Computed values

DFT-r2SCAN predicts that RuTiP (P-62m, #189) has a formation energy per atom of -1.10 eV atom⁻¹. DFT-PBE gives rock-salt lutetium monotelluride (Fm-3m, #225) a formation energy per atom of -1.04 eV atom⁻¹. DFT-r2SCAN gives TlBiF4 (P4/mmm) a formation energy per atom of -2.36 eV atom⁻¹. r2SCAN+rVV10 predicts that Zn(OH)2 (Cmc21) has a formation energy per atom of -1.29 eV atom⁻¹. When Zn(OH)2 (rhombic, P212121) is measured, the formation enthalpy is -153.66 kcal/mol (298 K). r2SCAN+rVV10 predicts that bismuth sulfobromide (BiSBr) (Pnma, #62) has a formation energy per atom of -0.61 eV atom⁻¹. When it is measured, the formation enthalpy is -168 kJ/mol (give or take 0.02, at 298 K, from decomposition pressures). DFT-r2SCAN predicts that orthorhombic dicalcium germanide has a formation energy per atom of -0.72 eV atom⁻¹. DFT-r2SCAN predicts that LiPt (P-6m2) has a formation energy per atom of -0.64 eV atom⁻¹. DFT-r2SCAN predicts that Ga<sub>2</sub>Hf (I4<sub>1</sub>/amd, #141) has a formation energy per atom of -0.50 eV atom⁻¹.